Computed values

The (110) surface of MnCu3Al4 (space group P4/mmm) (10.3 Å film) was studied in DFT-PBEsol, where its magnetization M equals 0.3 μ_B/atom.

The (100) surface of MoRu2Ni (space group Imm2) (6.8 Å film) was studied in DFT-r2SCAN, where its D(E) averaged from about 0.2 eV below to about 0.2 eV above E_F equals 1.337 states/eV per atom.

Strontium-site potassium (K_{Sr}) in Sr2Ca2Au (space group C2/m) (1 in 12) was studied in DFT-r2SCAN (remark: doubtful: the cells may differ in a second way, such as a distortion that only some of them made, so their differences needn't come from the stated change), where its substitution energy E_sub equals 0.5 eV.

Within DFT-HSE06, TiSiO4 (space group P-421m) is found to have a calculated band gap of 3.4 eV.

A slab model of the (110) surface of MnFe2PdNi2 (about 7 Å thick, with Co for the outermost Mn) was studied in DFT-HSE06 (remark: doubtful), where its E_vac − E_F equals 4.3 eV.

Within BEEF-vdW, tin-site aluminum (Al_{Sn}) in lead metastannate (space group R-3) (1 in 8) (remark: doubtful: it includes the strain energy of another functional's geometry) is found to have a substitution energy E_sub of -1.5 eV.

Within DFT-r2SCAN, a neutral zinc-on-palladium antisite defect (Zn_{Pd}) in Pd2NiZn (space group P4/mmm) (32-atom cell, from the pure elements) is found to have a formation energy E_f of 0.2 eV.

Within DFT-r2SCAN, Y2Pd5PtSi (space group Cm) (remark: doubtful: the cell and its end members may not have kept one structure) is found to have a ΔH_mix relative to Y2Pt6Si (R-3m) and Y2Pd6Si (R-3m) of -10.37 meV/atom.

Within DFT-HSE06, indium-site germanium (Ge_{In}) in NbMn4In (space group F-43m) (1 in 4) (remark: doubtful: it includes the strain energy of another functional's geometry) is found to have a substitution energy E_sub of 0.8 eV.

Within DFT-r2SCAN, a neutral calcium-on-barium antisite defect (Ca_{Ba}) in BaCaCuAl (space group R3m) (28-atom cell, from the pure elements) is found to have a formation energy E_f of -0.1 eV.

Within HSE06+D3(BJ), a neutral tellurium vacancy (V_{Te}) (site 4 of 6) in HfZrPtTe6 (space group P3m1) (36-atom cell, from the pure elements) (remark: doubtful: it includes the strain energy of another functional's geometry) is found to have a formation energy E_f of 2.5 eV.

Within rVV10, HfZr2S2Te2Se2 (space group Cm) is found to have an atomic volume of 27 Å3/atom.

Ag substituting for Ti in TiMnCu4Ga2 (space group P4/mmm) (1 in 4) was studied in PBEsol+DMFT, where its maximum PM-phase persistent d-shell moment equals 3.506 μ_B and its max. d-shell μ_inst equals 3.646 μ_B.

Within r²SCAN+SOC, the (10-11) surface of Y4Rh2Au (space group R-3m) (8.2 Å film) is found to have an E_vac − E_F of 2.7 eV.

Within MVS, a two-dimensional (2D) nanosheet of germanium(II) selenide (space group R-3m) (1 layer) (remark: doubtful) is found to have an electron affinity χ of 3.3 eV. In experiments on GeSe (Pnma), the electron affinity is 4.27 eV (ionisation energy less the band gap).

Fluorine-site chlorine (Cl_{F}) in cubic titanous fluoride (1 in 24) was studied in PBEsol+DMFT, where its maximum PM-phase persistent d-shell moment equals 0.976 μ_B and its max. d-shell μ_inst equals 1.239 μ_B.

The (101) surface of Zr4NbGa3 (space group I4/mcm) (4.7 Å film) was studied in DFT-PBEsol, where its D(E) averaged from about 0.2 eV below to about 0.2 eV above E_F equals 0.852 states/eV per atom.

Within r²SCAN+D4+SOC, the neutral sulfur self-interstitial (S_{i}) in Hg4S2SeTe (space group Pmm2) (32-atom cell, from the pure elements) (remark: doubtful: it includes the strain energy of another functional's geometry) is found to have a formation energy E_f of 0.5 eV.

Strontium-site erbium (Er_{Sr}) in cubic perovskite strontium metasilicate (1 in 8) was studied in AM05+U (remark: doubtful), where its total spin magnetic moment of the cell equals 2.577 μ_B and its largest atomic spin magnetic moment equals 2.570 μ_B.

Within DFT-PBEsol, the (11-20) surface of NaZrS2 (space group R-3m) (9.1 Å film) is found to have a D(E) averaged from about 0.2 eV below to about 0.2 eV above E_F of 0.221 states/eV per atom.

Within DD-RSH-CAM, Br substituting for O (site 1 of 2) in ScAlO3 perovskite (space group Pnma) (1 in 24) is found to have a total spin magnetic moment of the cell of 1 μ_B.

Mn2FeSn (space group F-43m) was studied in PET-OMat-S (machine-learned potential), where its atomic volume equals 14 Å3/atom.

The (100) surface of SrZnSb2 (space group I4/mmm) (6.5 Å film) was studied in DFT-r2SCAN (remark: doubtful: the k-mesh, or the interpolation on it, may be too coarse), where its E_vac − E_F equals 4.0 eV.

A neutral scandium vacancy (V_{Sc}) (site 2 of 6) in MgSc3N (space group P1) (30-atom cell, from the pure elements) was studied in WC (remark: doubtful: it includes the strain energy of another functional's geometry), where its formation energy E_f equals 3.4 eV.